1. orthorhombic CuGeO3, Sb_Ge center, 25% Sb doping: r²SCAN50 (remark: not the ground state; doubtful: the moment doesn't fit the electron count, so bands are partly filled on this k-mesh) calculated largest energy gap near the Fermi level 3.492 eV, calculated energy gap between occupied and unoccupied states 0.000 eV, total spin moment per cell 3.5 Bohr magnetons, largest local spin magnetic moment μ_spin 0.870 Bohr magnetons [experiment: undoped CuGeO3 (orthorhombic chain germanate, Pmma): band gap = 3.5 eV (optical absorption)]
2. MnIrCoSi (Imm2): PBEsol average volume per atom 12 Å3/atom
3. MgHgZn4S6 (P3m1): revPBE0 calculated largest energy gap near the Fermi level 2.865 eV, calculated energy gap between occupied and unoccupied states 2.865 eV
4. InSb2Se3 (P-3m1), neutral V_Sb center (3-fold site), 48-atom cell, chemical potentials of the pure elements: MACE-MPA-0 (machine-learned potential) (remark: doubtful: it includes the strain energy of another functional's geometry) E_f 0.9 eV
5. Ga2Al3BN6 (R3), neutral Al_B center, 48-atom simulation cell: optB88-vdW calculated largest energy gap near the Fermi level 3.606 eV, calculated energy gap between occupied and unoccupied states 3.606 eV
6. (101) Pt5PdZn4 surface (P4/mmm), 11.1 Å thin film: PET-OMat-S (machine-learned potential) specific surface energy 1.6 J m-2
7. (0001) La2Pd6P surface (R-3m), 22.6 Å thin film: PBEsol vacuum work function 4.3 eV
8. CaLaPt2Ni6B2 (P6/mmm), neutral Ca_Pt center, 36-atom cell, chemical potentials of the pure elements: PBEsol E_f 0.9 eV
9. CaAl2O4 (P21/m), Re_Al center (site 1 of 2), 1 out of 8: rev-vdW-DF2 (remark: doubtful: it includes the strain energy of another functional's geometry) substitutional energy 7.4 eV
10. Ni3CuAl4 (Im-3m), neutral Al_Cu center, 32-atom cell, chemical potentials of the pure elements: r2SCAN E_f 1.0 eV
11. V2Fe3Al (P4/mmm): PBEsol wavenumber of the lowest-lying optical phonon at the Brillouin zone centre (negative if imaginary) 147.9 cm^-1
12. Sb6SeTe8, neutral V_Te center (site 2 of 4) in a sheet, 30-atom simulation cell: vdW-DF3-opt2 ionization potential 5.0 eV
13. K2RuOsO2Cl8 (P-1): OFR2 density of states within about 0.4 eV of the Fermi energy 0.491 states/eV per atom, spin polarisation near the Fermi level -42.26 %, largest local spin magnetic moment μ_spin 1.170 Bohr magnetons
14. SrCaNiZn (R3m): HISS (remark: doubtful) Fermi velocity averaged over the Fermi surface 5.701 10⁵ m/s
15. In2TaNbO8 (P2): PBEsol isotropic aggregate VP 6.099 km s⁻¹, polycrystalline transverse sound velocity 3.073 km s⁻¹, elastic Debye temperature θD 447.1 K
16. (001) MnGaSn surface (I4/mmm), 12.2 Å thin film: PBEsol+SOC density of states within about 0.2 eV of the Fermi energy 0.749 states/eV per atom, largest local spin magnetic moment μ_spin 2.414 Bohr magnetons, magnitude of the largest atomic orbital magnetic moment 0.025 Bohr magnetons
17. LaSnSe (I4/mmm), (100) surface, 4.2 Å film: LDA density of states within about 0.2 eV of the Fermi energy 0.771 states/eV per atom
18. KAuBr3, (100)-oriented film, film thickness ~11 Å, plane indexed on the ordered lattice, I replacing the outermost Br atoms: MS0 ionization potential 5.4 eV
19. LaAu4ZnAl2 (R-3m), neutral Al_Au center (4-fold site), 32-atom cell, chemical potentials of the pure elements: r²SCAN+SOC E_f 0.8 eV
20. LaPd (Pnma): r2SCAN density of states within about 0.4 eV of the Fermi energy 0.716 states/eV per atom
21. Al5BN3As3 (P3m1), O_N center (site 1 of 3), 1 out of 12: HSE12 density of states within about 0.4 eV of the Fermi energy 0.066 states/eV per atom
22. β-Ti3Au (Pm-3n), Ni substituting for Au, 25% Ni: WC density of states within about 0.4 eV of the Fermi energy 1.186 states/eV per atom
23. Y3AgZn2 (P4/mmm): LDA average volume per atom 21 Å3/atom
24. (10-10) Pb2Sn2SeTe3 surface (R-3m), 3.8 Å thin film: HSE06 (remark: doubtful: the gap is so narrow that the bands may be crossed or inverted) calculated bandgap energy 0.1 eV
25. BaRu2BP (I4mm): HSE06 density of states within about 0.2 eV of the Fermi energy 0.163 states/eV per atom
26. TiAl2 (P63/mmc), Mn_Ti center, 1 out of 12: PBEsol substitutional energy 1.6 eV
27. (110) Nb2Co2GaSb surface (I-42d), 4.1 Å thin film: PBEsol specific surface energy 2.2 J m-2
28. AuTlS2 (P4/mbm), Ag substituting for Au, 1 in 8: BLYP calculated energy gap between occupied and unoccupied states 0.000 eV
29. Ti3Nb3GeSi2 (P-62m): PBEsol heat of formation -0.7 eV per atom
30. Sc6As5Se (C2/m), (010) surface, 17.2 Å film: PBEsol density of states within about 0.2 eV of the Fermi energy 0.301 states/eV per atom
31. KCr4O8 (I4/m): LDA+U density of states within about 0.4 eV of the Fermi energy 0.268 states/eV per atom, spin polarisation near the Fermi level 100 %, largest local spin magnetic moment μ_spin 2.451 Bohr magnetons
32. (11-20) Ba2PtGa surface (R3m), 9.0 Å thin film: HISS calculated bandgap energy 0.0 eV